First-principles data

lithium gallium ditelluride [P4/mmm]
functional: PET-MAD-S 1.6 (machine-learned potential)
volume: 25.1 Å³ per atom

Ge2InSbTe5 [P3m1], uniaxial strain ε = +1.5% along [1-100]
functional: rVV10
volume: 31.7 Å³ per atom

CeYCo6B4 [P6/mmm], -1.5% (0001) biaxial strain
functional: PET-OMat-S (machine-learned potential)
volume: 10.8 Å³ per atom

CaF2-type cobalt disilicide, uniaxial strain ε = +1.2% along [111]
functional: GFN1-xTB (tight binding)
volume: 13.7 Å³ per atom
observed: unstrained CoSi2 (Fm-3m): volume = 12.87 Å³/atom (diffraction)

MgSO [R3m], +0.8% (0001) biaxial strain
functional: r²SCAN+rVV10
volume: 14.5 Å³ per atom

Pt6PbSb [P4/mmm]
functional: PET-OMat-S (machine-learned potential)
volume: 17.3 Å³ per atom

alpha-cristobalite SiO2 [P41212]
functional: DFT (PBE)
volume: 15.3 Å³ per atom
observed: volume = 14.27 Å³/atom (diffraction)

Ta2Mo3Co3 [Amm2]
functional: DFT (PBE)
volume: 14.6 Å³ per atom

fluorite PrO2, at 12 gigapascals
functional: DFT (PBEsol)
volume: 12.1 Å³ per atom
observed: PrO2 (Fm-3m) at ambient pressure: volume = 13.08 Å³/atom (diffraction)

Mg2SbCl [P3m1]
functional: DFT (PBEsol)
volume: 26.9 Å³ per atom

Li2MnO2 [Immm]
functional: DFT (PBEsol)
remark: not the ground state; doubtful: the run may have ended in a false, metastable or unconverged electronic or spin state
volume: 9.6 Å³ per atom
observed: Li2MnO2 (P-3m1): volume = 9.38 Å³/atom (diffraction)

Ba2SnTiO6 [P4/mmm], at 6 gigapascals
functional: rigid-ion Morse (force field)
volume: 13.0 Å³ per atom

Ni3Fe5 [Cmm2], at 12 gigapascals
functional: DFT (PBEsol)
volume: 10.3 Å³ per atom

BaCaTi2O6 [P4/mmm]
functional: r2SCAN meta-GGA
volume: 12.1 Å³ per atom

Zr2InC MAX phase [P63/mmc]
functional: PET-MAD-S 1.6 (machine-learned potential)
volume: 18.5 Å³ per atom

Ru2Co [C2/c]
functional: DFT-LDA
volume: 12.0 Å³ per atom

Ga3AsSb2 [P3m1], +1% (0001) biaxial strain
functional: PBE+D3
volume: 28.1 Å³ per atom

Ru3AuAlB7 [Pm], -1% biaxial strain in the (001) plane
functional: PET-MAD-S 1.6 (machine-learned potential)
volume: 10.4 Å³ per atom

B2 TiNi [Pm-3m], at 7.5 GPa
functional: DFT (PBEsol)
volume: 12.6 Å³ per atom
observed: TiNi (P21/m) at ambient pressure: volume = 13.68 Å³/atom (diffraction)

strontium tin oxide [R-3], uniaxial strain ε = -1% along [0001]
functional: rigid-ion Morse (force field)
volume: 14.8 Å³ per atom
observed: unstrained SrSnO3 (Pnma): volume = 13.07 Å³/atom (diffraction)

half-Heusler yttrium platinum bismuth
functional: DFT-LDA
volume: 24.0 Å³ per atom

AlInO3 [P63/mmc]
functional: DFT (PBE)
volume: 11.2 Å³ per atom

TiSnSi2O8 [P3], P3 site ordering, fraction of unlike pairs = 88%
functional: DFT (PBE)
volume: 20.8 Å³ per atom

Li2MnV3O8 [R3m], at 2 GPa
functional: SevenNet-l3i5 (machine-learned potential)
volume: 10.7 Å³ per atom

Hf2Ta3C5 [R-3m], uniaxial strain ε = +1% along [1-100]
functional: PET-OMat-S (machine-learned potential)
volume: 11.8 Å³ per atom

rutile tin(IV) oxide [P42/mnm], uniaxial strain ε = +1% along [100]
functional: MACE-MPA-0 (machine-learned potential)
volume: 12.6 Å³ per atom
observed: unstrained SnO2 (P42/mnm): volume = 11.92 Å³/atom (diffraction)

lead(II) zirconate [Amm2], -1.5% (100) biaxial strain
functional: DFT (PBEsol)
volume: 14.2 Å³ per atom
observed: unstrained PbZrO3 (Amm2): volume = 14.36 Å³/atom (diffraction)

LiAg2Ga [Fm-3m]
functional: r²SCAN+D3(BJ)
volume: 15.2 Å³ per atom

MoRu4 [P-6m2], +1% (0001) biaxial strain
functional: DFT (PBEsol)
volume: 13.9 Å³ per atom

zirconium monosilicide [F-43m], at 12 gigapascals
functional: PBE+SOC
volume: 24.1 Å³ per atom
observed: ZrSi (Cmcm) at ambient pressure: volume = 17.49 Å³/atom (diffraction)

FePt2Ni [Cmmm], +1% (001) biaxial strain
functional: DFT (PBEsol)
volume: 13.2 Å³ per atom

ZrSiC2 [P63mc]
functional: DFT (PBEsol)
volume: 13.1 Å³ per atom